Computed values

Compound, Symmetry, measured, Theory, Volume [Å³/atom]
B1 calcium monosulfide, -, volume = 23.03 Å³/atom (diffraction), r2SCAN meta-GGA, 23.1
Hf6TiN8, P63mc, -, r2SCAN meta-GGA, 12.1
GaF (gallium(I) fluoride), Fm3̄m, -, r2SCAN meta-GGA, 17.5
Sr2CeIrO6, P21/c, volume = 14.07 Å³/atom (diffraction), r²SCAN+U, 14.1
Mo₃Sb, Pm3̄n, -, DFT (PBEsol), 16.2
Al₅GeP₄, I4̄, -, DFT (PBEsol), 21.1
Bi₃Ru₃O₁₁, Pn3̄, volume = 11.84 Å³/atom (diffraction), r2SCAN meta-GGA, 11.9
La₂₅Ti, P6₃/m, -, r2SCAN meta-GGA, 37.0
Cs₂Li₂CuGaS₄, Ibam, -, r2SCAN meta-GGA, 23.3
Mg₂₇Cd₈SnTe₃₆, Pm, -, HSEsol, 33.3
Mg₄TiPd₅, Cmmm, -, r2SCAN meta-GGA, 15.7
CaY₂ZrS₆, C2/m, -, r²SCAN+rVV10, 25.2
ErPdSn, Pnma, -, r2SCAN meta-GGA, 21.5
Rb₆K₁₂Tm₅AuV₁₂O₄₈, C2/m, -, r2SCAN meta-GGA, 16.3
Mg₂Sn₃O₈, P4₃32, -, r2SCAN meta-GGA, 12.7
AuCO₃, Cmcm, -, r2SCAN meta-GGA, 13.4
Ag₂HgGeTeS₃, Cm, -, r²SCAN+rVV10, 24.4
PrMnNi₄, Cmmm, -, r2SCAN meta-GGA, 14.6
SrAl₂Te₂S₂, R3̄m, -, r2SCAN meta-GGA, 30.5
LaIrS, P2₁3, -, r2SCAN meta-GGA, 20.7
Mo₂ReSi, P4₂/mmc, -, vdW-DF-cx, 14.3
Bi2TeS2, R3m, -, rev-vdW-DF2, 28.7
ScMo(PO₄)₃, R3̄, -, r2SCAN meta-GGA, 14.1
Li12Al13O26, P-1, -, r2SCAN meta-GGA, 8.2
CaCdBe(SO₄)F₄, I4̄m2, -, HSEsol, 11.9
KPb7Mo8O32, I-4, -, r2SCAN meta-GGA, 14.8
Mg₂Sn₃Se₇S, P2₁3, -, r²SCAN+rVV10, 25.3
LiLa₁₂Sn₂VO₂₄, R3, -, r2SCAN meta-GGA, 17.0
Mg₄Sc₃Sb₂N₉, C2/m, -, r²SCAN+rVV10, 10.8
Pd₄Au₂Hg₂Sb, Cmmm, -, r2SCAN meta-GGA, 18.3
LiCuZnSiS₄, Pc, -, r2SCAN meta-GGA, 18.5
KSrRh₃PtBi₄, P1̄, -, r²SCAN+rVV10, 24.1